When an antimony dopant on a germanium site (next to 4 Sn) in SnGe2 (I-4m2) (substitution level 1/20) is calculated with HISS, the density of states within about 0.4 eV of the Fermi level is 0.155 states/eV per atom.
We ran HSE06 hybrid DFT on a bromine dopant on a tellurium site (site 1 of 2) in PtY6Te3S2 (C2/m) (substitution level 1/12) and found that its density of states within about 0.4 eV of the Fermi level is 0.321 states/eV per atom.
When a neutral niobium monovacancy in NbHfLaN3 (P2_1/m) (24-atom supercell) is calculated with DFT (PBEsol), the density of states within about 0.4 eV of the Fermi level is 0.285 states/eV per atom.
We ran HSE06 hybrid DFT on a neutral strontium monovacancy in Bi2Pd2Sr (P-1) (30-atom supercell) and found that its density of states within about 0.4 eV of the Fermi level is 0.403 states/eV per atom.
We ran HSEsol on a neutral arsenic monovacancy in Ni4YAs2 (P4_2/mnm) (28-atom supercell) and found that its density of states within about 0.4 eV of the Fermi level is 0.496 states/eV per atom.
We ran AM05 on a neutral tungsten monovacancy (site 2 of 2) in Co3Rh3W2 (P-6m2) (24-atom supercell) and found that its density of states within about 0.4 eV of the Fermi level is 1.002 states/eV per atom, its spin polarisation near the Fermi level is -27.50 %, its net spin moment of the cell is 9.666 μB and its largest spin moment on one atom is 1.223 μB.
Experiment gives Ni3Co (alloy, Fm-3m) an ordered moment of 1.9 μB (for Co, neutron diffuse scattering). When Ni3Co (P-6m2) is calculated with r2SCAN meta-GGA, the density of states within about 0.4 eV of the Fermi level is 1.155 states/eV per atom, the spin polarisation near the Fermi level is -73.34 % and the largest spin moment on one atom is 1.964 μB.
When a neutral Pd-on-Zr antisite (12-fold site) in Zr6PdTe2 (P31m) (27-atom cell) is calculated with HSE06 hybrid DFT, the density of states within about 0.4 eV of the Fermi level is 0.524 states/eV per atom.
When a neutral tantalum monovacancy in Fe4VTa (F-43m) (24-atom supercell) is calculated with DFT-LDA (remark: doubtful), the density of states within about 0.4 eV of the Fermi level is 1.401 states/eV per atom and the spin polarisation near the Fermi level is -3.80 %.
We ran r2SCAN meta-GGA on GaCo2Ir (F-43m) and found that its density of states within about 0.4 eV of the Fermi level is 0.726 states/eV per atom, its spin polarisation near the Fermi level is -57.72 % and its largest spin moment on one atom is 1.951 μB.
When Bi2RuCaO8 (P2/m) is calculated with DFT-LDA, the density of states within about 0.4 eV of the Fermi level is 0.442 states/eV per atom.
When Si2CGe (Pm) is calculated with r2SCAN+SOC, the density of states within about 0.4 eV of the Fermi level is 0.098 states/eV per atom.